First-principles data

| Compound | Space group | Case | Functional | Computed bandgap [eV] | experiment |
|---|---|---|---|---|---|
| rock salt cadmium sulphide | Fm-3m | - | DFT (PBE) | 0.25 | CdS (hexagonal, P63mc): band gap 2.42 eV |
| t-hafnia | - | - | SCAN | 5.03 | HfO2 (monoclinic, P21/c): band gap 6.0 eV (approximate) |
| Pb2ZrTiO6 | Amm2 | (010) surface, 12.0 Å film | DFT-LDA | 2.33 | - |
| orthorhombic Nb₂CN | Pnnm | - | AM05 | 0.00 | - |
| tetragonal SrAl₄ | I4/mmm | (100) slab, 6.6 Å slab | PBE+D3 | 0.00 | - |
| rhombohedral GaAlO₃ | R-3 | - | HSE06@PBE | 5.86 | GaAlO3 (alloy, R-3c): band gap 6.45 eV (film, XPS energy-loss onset) |
| hexagonal LiHg₃ | P6₃/mmc | (0001) slab, 4.8 Å slab | DFT (PBEsol) | 0.00 | bulk LiHg3 (DO_19, P63/mmc): band gap 0 eV (a metal, no gap) |
| PbSn3O8 | Cmmm | (010) surface, 10.4 Å film | revPBE+D3(BJ) | 0.18 | - |
| orthorhombic TiPtSi₂ | Pmn2₁ | (100) slab, 4.0 Å slab | DFT (PBE) | 0.00 | - |
| ZnWO4 | P2/c | - | optB88-vdW | 2.85 | - |
| monoclinic TiTaSi₄ | P2₁/m | (010) slab, 3.6 Å slab | RPBE | 0.00 | - |
| fcc titanium | - | - | revTPSS | 0.00 | Ti (P63/mmc): band gap 0 eV (a metal, no gap) |
| beta-NaS | P63/mmc | - | HSE06 hybrid DFT | 2.43 | - |
| WMoS3Se | Cm | sheet, 3 layers | DFT (PBEsol) | 0.61 | - |
| monoclinic GeSiN₂O | Cc | - | DFT (PBEsol) | 3.83 | - |
| alpha-quartz silica | - | (0001) slab, 5.5 Å slab | DFT-LDA | 3.37 | bulk SiO2 (quartz, P3121): band gap 9.0 eV (approximate) |
| monoclinic Li₂SiGeTa₂O₁₀ | C2 | - | HSE06@PBE | 5.76 | - |
| Bi3SbTe6 | Cm | - | PBE+D3(BJ) | 0.16 | - |
| C11b molybdenum disilicide | - | (001) slab, 11.7 Å slab | DFT (PBEsol) | 0.00 | - |
| face-centered tetragonal indium | - | (001) slab, 11.2 Å slab | vdW-DF-cx | 0.00 | bulk In (I4/mmm): band gap 0 eV (a metal, no gap) |
| zinc blende cadmium telluride | - | (110) slab, 4.7 Å slab | DFT-LDA | 2.04 | bulk CdTe (zinc blende, F-43m): band gap 1.5 eV |
| monoclinic SnGe₂N₄ | P2₁/m | - | r2SCAN meta-GGA | 1.63 | - |
| InGa4AlN6 | Cm | (010) surface, 14.7 Å film | r2SCAN+D3(BJ)-ATM | 2.12 | - |
| antifluorite lithium selenide | - | - | HSE06 hybrid DFT | 3.84 | - |